BaSe2 (space group C2/c) / r2SCAN+rVV10 / theoretical band gap 1.03 eV
triclinic ZrTi7Nb8Sb8O48 (space group P1) / r2SCANh / theoretical band gap 3.32 eV
rhombohedral CsLaTe2 (cesium lanthanum telluride) (space group R-3m) / HSE06 hybrid DFT / theoretical band gap 2.21 eV
orthorhombic Ta3ZnN (tantalum zinc nitride) (space group Cmcm) / r2SCAN meta-GGA / theoretical band gap 0.00 eV
orthorhombic ScAlN2 (scandium aluminum nitride) (space group Pmc21) / DD-RSH-CAM / theoretical band gap 4.70 eV
tetragonal Ba2LuAgO4 (barium lutetium silver oxide) (space group P4/mmm) / G0W0 with spin-orbit coupling / theoretical band gap 2.93 eV
tetragonal ThGeO4 (space group I41/a) / HSE06 hybrid DFT / theoretical band gap 6.12 eV
orthorhombic Ba2La2Se5 (barium lanthanum selenide) (space group Cmcm) / HSE06 hybrid DFT / theoretical band gap 2.19 eV
orthorhombic PbO (lead oxide) (space group Cmcm) / HSE06 hybrid DFT / theoretical band gap 2.12 eV; vs measured: PbO (litharge (α, tetragonal), P4/nmm): band gap 1.9 eV
monoclinic Y2GeO5 (space group C2/c) / HSE06 hybrid DFT / theoretical band gap 5.80 eV
tetragonal MgHgZn2S4 (magnesium mercury zinc sulfide) (space group I-42m) / G0W0 with spin-orbit coupling / theoretical band gap 3.05 eV
byströmite (MgSb2O6) / an optimally tuned hybrid with spin-orbit coupling / theoretical band gap 4.11 eV; vs measured: optical gap 4.3 eV (powder, optical)